Computed values

w-boron nitride (P6₃mc, No. 186), (11-20) surface, t_film = 5.1 Å by GGA-PBE => electron affinity (EA) 2.65 eV; vs lab value: BN (cubic, F-43m): electron affinity -0.3 eV
TiSiO₄ (titanium orthosilicate) (F-43m, No. 216), point defect V_O⁰, 24-atom simulation cell by GGA-PBE => avg. 1NN radial relaxation around the defect (+ outward, − inward) -0.221 Å, maximum change in position of a host atom 0.297 Å
In2GaSb3 (P3m1) by r²SCAN => unit-cell parameter a 4.538 Å, c-axis lattice parameter 11.14 Å
ordered AlAs₀.₅Sb₀.₅ (P1, No. 1), point defect V_Al⁰ (site 5 of 6), 24-atom simulation cell by GGA-PBEsol => avg. 1NN radial relaxation around the defect (+ outward, − inward) -0.256 Å, maximum change in position of a host atom 0.483 Å
Bi₂SrZr (R-3m, No. 166), (11-20) surface, t_film = 4.3 Å by PET-OMat-S (machine-learned potential) => surface energy per unit area 0.47 J m-2
Ta2NbC3 (P-62m) by PET-OMat-S (machine-learned potential) => mean atomic volume 12.3 Å³ per atom
CoHf₂Mn (P4/mmm, No. 123), (110) surface, t_film = 8.8 Å by GGA-PBE (remark: doubtful) => density of states N(E) averaged over approximately E_F ± 0.2 eV 1.213 states/eV per atom
hexagonal Gd2O3 (P-3m1) by GGA-PBE => mean atomic volume 14.5 Å³ per atom; vs lab value: Gd2O3 (Ia-3): volume 15.70 Å³/atom (diffraction)
AsMg₃Sb (Cmme, No. 67) by PBEsol+D3(BJ) => enthalpy of formation -0.31 eV per atom
Pb₇S₂Te₅ (C2/m, No. 12), point defect Sᵢ⁰, 42-atom simulation cell by GGA-PBEsol => calculated largest gap near E_F 0.448 eV, calculated E_LUMO − E_HOMO 0.448 eV
Au₃CuSn₄ (C2/m, No. 12), (100) surface, t_film = 10.8 Å by GGA-PBEsol => work function φ 4.61 eV
rutile VO2 (P42/mnm), (100) surface, 9.2 Å film by GGA-PBE => work function φ 5.80 eV; vs lab value: VO2 (P21/c): work function 4.81 eV